Au4BaSb2 (R-3m) was studied in DFT (r2SCAN), where its E_f equals -0.40 eV/atom.
SnIn2STe2 (P3m1) was studied in hybrid DFT (HSE06) (remark: doubtful: it relaxed to a cell whose proportions differ from the given one's by over 8%), where its E_f equals -0.32 eV/atom.
Within PET-MAD-S 1.6 (machine-learned potential), Al3Ru4Nb (I4_1/amd) is found to have an E_f of -0.73 eV/atom.
Within rSCAN, Ge8H26Al2N4 (P-1) (remark: doubtful: it includes the strain energy of another functional's geometry) is found to have an E_f of -0.03 eV/atom.
Al4Ca2SrO9 (R32) was studied in MACE-MPA-0+D3(BJ) (machine-learned potential), where its E_f equals -3.17 eV/atom.
Ru6WTa5 (Immm) was studied in SevenNet-l3i5 (machine-learned potential), where its E_f equals -0.30 eV/atom.
MgHgSeTe (P-4m2) was studied in DFT (r2SCAN), where its E_f equals -0.72 eV/atom.
BiScS (P4/nmm) was studied in LAK, where its E_f equals -0.90 eV/atom.
In experiments on Co3Mo (P63/mmc), the formation enthalpy is -21.2 kJ/mol (298 K, solid-electrolyte emf data). Within vdW-DF2, Co3Mo (P4/mmm) is found to have an E_f of 0.06 eV/atom.
Au8Fe2Nb (C2/m) was studied in hybrid DFT (HSE06) (remark: doubtful: it includes the strain energy of another functional's geometry), where its E_f equals 0.00 eV/atom.
Within DFT (r2SCAN), In2CdTe2 (P21/m) is found to have an E_f of -0.26 eV/atom.
Within DFT (PBEsol), In2C3N6 (C2/m) is found to have an E_f of 0.14 eV/atom.
Cu2Ag2Ir3 (I4mm) was studied in DFT (r2SCAN), where its E_f equals 0.20 eV/atom.
SnIrTe4 (P2/m) was studied in hybrid DFT (HSE06) (remark: doubtful: it includes the strain energy of another functional's geometry), where its E_f equals -0.30 eV/atom.
Within DFT (r2SCAN), Sn3Ge2Pb7 (P3m1) is found to have an E_f of 0.17 eV/atom.
Within DFT-LDA, PbSiCSn (Pmm2) (remark: doubtful: it includes the strain energy of another functional's geometry) is found to have an E_f of 0.65 eV/atom.
PbHg3Te4 (I-42m) was studied in DFT-LDA, where its E_f equals -0.10 eV/atom.
Within DFT (PBEsol), FeTlNa2O4 (P2/m) is found to have an E_f of -1.23 eV/atom.
Within RPA@r2SCAN, Sn2ScN3 (P-3m1) is found to have an E_f of -0.18 eV/atom.
carbon diselenide (Pbcn) was studied in optB88-vdW, where its E_f equals 0.69 eV/atom.
Within MS-PBEl, CuPt12Re3 (P4/mmm) (remark: doubtful: it includes the strain energy of another functional's geometry) is found to have an E_f of 0.01 eV/atom.
Within MS1, C2H6S6 (P21/c) (remark: doubtful: it includes the strain energy of another functional's geometry) is found to have an E_f of 0.02 eV/atom.
Within r2SCAN+D3(BJ), Ag4SeF2 (I4/mmm) (remark: doubtful: it includes the strain energy of another functional's geometry) is found to have an E_f of -0.56 eV/atom.
Within BLYP, InSiP (R3m) is found to have an E_f of -0.13 eV/atom.
Within PET-OMat-S (machine-learned potential), TaNa3SeTe3 (R3m) is found to have an E_f of -0.72 eV/atom.
Within SOGGA, HfBaP2 (P4/nmm) (remark: doubtful: it includes the strain energy of another functional's geometry) is found to have an E_f of -1.06 eV/atom.
Within DFT (r2SCAN), Zr5O8 (R-3m) is found to have an E_f of -3.22 eV/atom.
Within DFT-LDA, Ti2TaSiC4 (P3m1) (remark: doubtful: it includes the strain energy of another functional's geometry) is found to have an E_f of -0.05 eV/atom.
Within DFT (r2SCAN), ZnAg2SiO4 (I-4) is found to have an E_f of -1.63 eV/atom.
Within DFT (PBEsol), Zn4Pb3S5Se2 (R3m) is found to have an E_f of -0.53 eV/atom.
Within DFT (r2SCAN), Ni4Te3SO4 (I4mm) (FM state) (remark: doubtful: it includes the strain energy of another functional's geometry) is found to have an E_f of -0.47 eV/atom.
Within DFT (PBEsol), RhFeO4 (I4_1md) is found to have an E_f of -1.10 eV/atom.